Calculated properties

According to HSE06, NbRuPtAl (space group I-4m2) has a calculated E_gap of 0.00 eV. According to HISS, TiVCN (space group R3m) has a calculated E_gap of 0.00 eV. At the TASK level, HgSn2Pb2S5 (space group Cm) (+1.5% (010) biaxial strain, out-of-plane dimension fixed) shows a calculated E_gap of 1.34 eV. According to HSE06, MoZn2Ga (space group P4/mmm) has a calculated E_gap of 0.00 eV. At the HSE06 level, GaLaOTe2 (space group Pca21) (at the lattice parameters of LaGaOSe2) shows a calculated E_gap of 0.51 eV. According to HISS, ordered In3Se1.5S0.5 (space group Pm) has a calculated E_gap of 0.00 eV. At the HSE06 level, HgAu2SiSSe3 (space group Cm) shows a calculated E_gap of 1.55 eV. According to r²SCAN+D4, GaAuSSe (space group R3m) (at the lattice parameters of InGaSSe) has a calculated E_gap of 0.00 eV. At the HSE06 level, ordered Ba0.5Sr0.5CaOTe (space group P3m1) (+3.6% (0001) biaxial strain) shows a calculated E_gap of 3.19 eV. According to r2SCAN, GeZrSnO6 (space group Cm) has a calculated E_gap of 2.70 eV. According to M06-SX, BSi2P (space group I-42d) (under an applied pressure of 12 GPa) has a calculated E_gap of 0.72 eV. At the r2SCAN level, ZnCu2GeTe3S (space group Cm) (uniaxial strain ε = +3.6% along [010]) shows a calculated E_gap of 0.00 eV. At the PBEsol level, AgSbO3 (space group C2/m) (remark: doubtful: two programs disagree under PBEsol) shows a calculated E_gap of 0.00 eV. As measured, AgSbO3 (phase not stated) has a band gap of 2.58 eV. According to HSE06, Mo3Ti3Si4 (space group Amm2) has a calculated E_gap of 0.00 eV. According to PBEsol+SOC, Bi2CoO6 (space group P-31m) has a calculated E_gap of 0.00 eV. According to HSE06, ordered In0.25Ga0.5Al0.25P (space group P-4m2) has a calculated E_gap of 2.17 eV. At the PBEsol+DMFT level, AuMnSc2C (space group P4/mmm) (under an applied pressure of 6 GPa) (remark: not the ground state) shows a calculated E_gap of 0.00 eV. At the HSE06 level, TlLiCs2Cl6 (space group Fm-3m) shows a calculated E_gap of 2.85 eV. According to WC, ordered Ba0.5Sr0.5PdGa (space group P-3m1) has a calculated E_gap of 0.00 eV. At the r²SCAN+D3(BJ) level, baddeleyite-type TiO2 shows a calculated E_gap of 2.67 eV. Measurements on TiO2 (phase not stated) find a band gap of 3.0 eV (bulk). According to SCAN, hexagonal diamond Sn (space group P63/mmc) (-0.5% biaxial strain in the (0001) plane) has a calculated E_gap of 0.00 eV. Experimentally, unstrained Sn (α, Fd-3m) has a band gap of 0.0 eV (300 K). According to HSE06, Pb5C2Ge2Sn (space group R3m) has a calculated E_gap of 0.00 eV. At the rVV10 level, ordered GeS0.5Se1.5 (space group Cm) (-2.4% (001) biaxial strain) shows a calculated E_gap of 0.53 eV. According to BEEF-vdW, FeZrBa2O6 (space group Fm-3m) has a calculated E_gap of 0.00 eV. According to PBEsol, HfAu4 (space group I4/m) has a calculated E_gap of 0.00 eV. According to PBEsol, CsKRb2Mg4P4 (space group I4mm) has a calculated E_gap of 1.60 eV. At the HSE06 level, CaLiP (space group P-6m2) shows a calculated E_gap of 1.06 eV. According to mTASK, Cd3LiRbO4 (space group Cm) (uniaxial strain ε = +1% along [010]) has a calculated E_gap of 2.24 eV. At the HSEsol level, Zn2Sc (space group Cmmm) shows a calculated E_gap of 0.00 eV. At the DD-RSH-CAM level, SO3 (space group P21/c) (applied [001]–[010] shear of +4.5%) shows a calculated E_gap of 10.92 eV. At the HSE06+D3(BJ) level, SnMgO3 (space group P21/m) (+1.5% (001) biaxial strain) shows a calculated E_gap of 3.42 eV. Measurements on SnMgO3 (phase not stated) find an optical gap of 3.38 eV (film, direct allowed, spray-deposited from 1:1 Mg:Sn solution, annealed at 500 C, Tauc plot). According to LDA, GaSb (-3% (110) biaxial strain) has a calculated E_gap of 0.00 eV. As measured, unstrained GaSb (zincblende, F-43m) has a band gap of 0.81 eV (4 K).